First-principles data

crystal & space group & system & theory & remark & result & measured \\
\hline
orthorhombic Nb$_2$TaMo & No. 35 & - & DFT (PBEsol) & - & bulk modulus 206 GPa & - \\
monoclinic K$_2$ScSbTe$_3$S & No. 6 & +2.4% uniaxial strain along [001] & TASK & - & computed smallest direct gap 2.181 eV & - \\
Si4CGe3 & P3m1 & - & r2SCAN meta-GGA & - & density of states within about 0.2 eV of the Fermi level 0.103 states/eV per atom & - \\
rhombohedral ordered Mg$_{0.2}$Cd$_{0.4}$Zn$_{0.4}$O & No. 160 & +2% biaxial strain in the (10-10) plane & HSE06 hybrid DFT & - & volume 14 Å³ per atom & - \\
tetragonal cadmium diarsenide & No. 98 & -3% biaxial strain in the (001) plane & DFT (PBEsol) & - & lattice constant a 7.721 Å; lattice constant c 4.797 Å; density 6.092 g/cm³; mean distance to the nearest neighbour 2.527 Å; shortest distance from As to its first shell of neighbours 2.454 Å; longest distance from As to its first shell of neighbours 2.671 Å & unstrained CdAs2 (I4122): a = 7.95, c = 4.67 Å (powder, X-ray diffraction); unstrained CdAs2 (tetragonal, I4122): density = 5.88 g/cm³ \\
Ba2AlTaO6 & Fm-3m & - & DFT (PBEsol) & - & lowest optical phonon at the zone centre (negative if imaginary) 135.1 cm⁻¹; mean electronic relative permittivity 4.704; long-wavelength refractive index (mean over directions) 2.169; birefringence (extraordinary less ordinary index) 0.000 & - \\
trigonal ordered In$_{0.5}$Ga$_{0.5}$As$_{0.75}$Sb$_{0.25}$ & No. 156 & at 2 GPa & GAM & without LO-TO splitting & highest zone-center phonon frequency 242 cm⁻¹ & - \\
tetragonal ordered In$_{0.5}$Al$_{0.5}$P & No. 115 & at 1 GPa & SevenNet-0 (machine-learned potential) & without LO-TO splitting & highest zone-center phonon frequency 395 cm⁻¹ & - \\
trigonal silver thioaluminate & No. 156 & +3.38% shear strain between [0001] and [11-20] & HSE06 hybrid DFT & - & computed smallest direct gap 2.937 eV; energy relative to the unstrained cell 1.442 meV/atom; shear stress 0.733 GPa & unstrained AgAlS2 (I-42d): band gap = 3.13 eV (single crystal, room-temperature gap) \\
AlB2-type calcium disilicide & - & at 2.5 GPa & BLYP & - & density of states within about 0.2 eV of the Fermi level 0.543 states/eV per atom; mean Fermi velocity 6.527 10⁵ m/s & - \\
tetragonal TiPt$_5$P & No. 123 & - & r2SCAN+rVV10 & - & volume 15 Å³ per atom & - \\
tetragonal Cs$_2$SnCl$_2$Br$_2$ & No. 139 & - & SevenNet-0 (machine-learned potential) & - & formation energy -1.6 eV per atom & - \\